Computed values

crystal; symmetry; system; functional; remark; result; experiment
Zn₂SSe; No. 115; -; revPBE+D3; -; min. optical phonon freq. at Γ (imag. as negative) 70.84 cm⁻¹; -
orthorhombic CsAlH₄; -; -; GGA-PBE; -; "density 2.263 g/cm³; ⟨dNN⟩ 1.879 Å; cell parameter a 9.972 Å; c-axis length 7.948 Å; minimum nearest-neighbour distance for Al 1.635 Å"; a = 9.885, b = 6.159, c = 7.918 Å (neutron powder diffraction, on the paper's own axes)
Li₂PbPAs; No. 99; -; PET-OMAD-S (machine-learned potential); -; "G_VRH 9.92 GPa; Young's modulus (Voigt–Reuss–Hill average) 27.58 GPa; single-crystal elastic constant C11 53.11 GPa; single-crystal elastic constant C12 43.52 GPa; single-crystal elastic constant C13 27.75 GPa; single-crystal elastic constant C33 70.56 GPa"; -
Ta₅N₆; No. 193; (101̄0) in-plane biaxial strain of +4.5%, no out-of-plane cell relaxation; GGA-PBEsol; -; "energy relative to the unstrained structure 91.37 meV/atom; average in-plane stress (tensile positive) 27.21 GPa"; -
Li₃Al₂Sb₂; No. 12; -; GGA-PBE; -; formation energy from the elements -0.10 eV per atom; -
WCr₃O₁₂; No. 6; in the WMo₃O₁₂ lattice; HSE; doubtful; calculated E_gap 1.70 eV; -
LiCoAlF6; P-31c; -; r²SCAN; -; largest on-site spin moment 2.790 Bohr magnetons; -
Hf₂S₂SeTe; No. 156; -; rev-vdW-DF2; -; formation energy from the elements -1.22 eV per atom; -
MnTe; No. 194; uniaxial strain ∥ [112̄0]: -2%; TPSS; not the ground state; calculated E_gap 0.00 eV; MnTe (P63/mmc): band gap = 1.3 eV (roughly, an indirect gap, at liquid-helium temperature, on a bulk sample)
Ta2O5; Cmmm; +2.25% biaxial strain in the (001) plane; revPBE; -; V/N 14.9 Å3/atom; unstrained Ta2O5 (Pmmm): volume = 12.73 Å³/atom (diffraction)
SnSi₃C₂Ge₂; No. 38; -; DFT-LDA; doubtful: it includes the strain energy of another functional's geometry; formation energy from the elements 0.39 eV per atom; -
Si2CGe; I-42d; -; DFT-LDA; -; V/N 14.4 Å3/atom; -
Bi2Te3; R-3m; -0.75% biaxial strain in the (0001) plane; PBE+D3(BJ); -; calculated E_gap 0.28 eV; unstrained Bi2Te3 (trigonal, R-3m): band gap = 0.13 eV
rock-salt PbSe; No. 225; (111) in-plane biaxial strain of +2%, no out-of-plane cell relaxation; GFN1-xTB (tight binding); -; "energy relative to the unstrained structure 12.89 meV/atom; average in-plane stress (tensile positive) 3.806 GPa"; -
Ga3AlNAs3; Pm; -; MS2; -; near-Fermi-level density of states (DOS, window half-width ≈ 0.2 eV) 0.028 states/eV per atom; -
YPaO₄; No. 141; +4.5% equibiaxial strain in (001); MACE-MPA-0+D3(BJ) (machine-learned potential); -; "energy relative to the unstrained structure 65.91 meV/atom; average in-plane stress (tensile positive) 17.18 GPa"; -
CuPt-ordered Ga₂PAs; -; -; GGA-PBE; -; V/N 22.6 Å3/atom; -
Mo₂CoNiSi₂; No. 166; +2% equibiaxial strain in (0001); MACE-MPA-0 (machine-learned potential); doubtful: it relaxed to a cell whose proportions differ from the given one's by over 8%; "energy relative to the unstrained structure 4.059 meV/atom; average in-plane stress (tensile positive) 2.300 GPa"; -
TiSn; P63mc; -; GGA-PBEsol; -; "near-Fermi-level density of states (DOS, window half-width ≈ 0.2 eV) 1.027 states/eV per atom; spin polarisation of the electronic states near the Fermi level 0.09 %; largest on-site spin moment 0.879 Bohr magnetons"; -
β-NaS; No. 194; -; DFT-LDA; -; calculated E_gap 1.11 eV; -
InAl₂As₃; No. 44; in the InAl₂P₃ lattice; HSE06@PBE; -; calculated minimum direct energy gap 1.996 eV; -
alpha-quartz BeF₂; No. 152; +0.75% [112̄0]/[0001] shear strain; GGA-PBE; -; "min. optical phonon freq. at Γ (imag. as negative) 78.44 cm⁻¹; average high-frequency dielectric constant 1.774; directionally averaged long-wavelength refractive index 1.332"; unstrained BeF2 (phase not stated): refractive index = 1.328 (at 589 nm)
NbWMo₂S₈; No. 156; +1.5% equibiaxial strain in (0001); DFT-LDA; doubtful: the average over energy may be far from the value at the Fermi level itself, and can even change the other way; near-Fermi-level density of states (DOS, window half-width ≈ 0.4 eV) 0.191 states/eV per atom; -
NaLiFe₂F₆; No. 38; -; PET-OMat-S (machine-learned potential); doubtful: it relaxed to a cell whose proportions differ from the given one's by over 8%; V/N 11.8 Å3/atom; -